First-principles data

crystal; space group; case; theory; remark; result; lab value
Ba₂Hf₃O₈ (barium hafnium oxide); #12; K_{Ba} center; r2SCAN with HSE06 band edges; -; "unpaired electron count at charge +1 0.00; unpaired electron count at charge 0 1; unpaired electron count at charge -1 0.00"; -
GaN (gallium nitride); -; Sc_{Ga}-S_{N} complex; r²SCAN; -; pair binding energy (positive = bound) for (S_{N}–Sc_{Ga}) (q = +1) formed from S_{N} (q = +1) + Sc_{Ga} (q = 0) 0.04 eV; -
Cd2Ge2As3P; C2; (110) surface, ending in half a plane of As over Cd, from the bulk band edges; r2SCAN+rVV10; -; conduction band minimum below the vacuum level 4.07 eV; -
La₆Pd₆P₁₇ (lanthanum palladium phosphide); #217; -; r²SCAN; -; volume 19.8 A^3/atom; volume = 19.46 Å³/atom (diffraction)
V₃O₅F(013) surface; #31; top layer 2 O, then O and, on the other side, top layer O, then OF; r²SCAN; -; "surface energy averaged over both terminations 0.81 J m-2; average of the principal surface stresses (mean of both faces, tension positive) 0.9 N/m"; -
WZ InAs(21-30) surface; -; top layer InAs, then InAs; r2SCAN+rVV10; -; "change in distance of the outermost In atoms from the slab midplane on relaxation -0.58 Å; change in distance of the outermost As atoms from the slab midplane on relaxation 0.23 Å"; -
SiP2O7; P63/m; Al on Si's site; r2SCAN with HSE06 band edges; further charges may be stable; "acceptor level (0/-) above E_v 2.02 eV; acceptor level (0/-) below E_c 6.17 eV"; -
CuAu-type In₀.₅Ga₀.₅As; -; Te_{As}-Si_{Ga} complex, compositionally ordered alloy; HSE06; -; "pair binding energy (positive = bound) for Fermi level at the valence band maximum -0.46 eV; pair binding energy (positive = bound) for Fermi level in the middle of the gap -0.46 eV; pair binding energy (positive = bound) for Fermi level at the conduction band minimum -0.46 eV; pair binding energy (positive = bound) for neutral pair from neutral constituents -0.46 eV"; -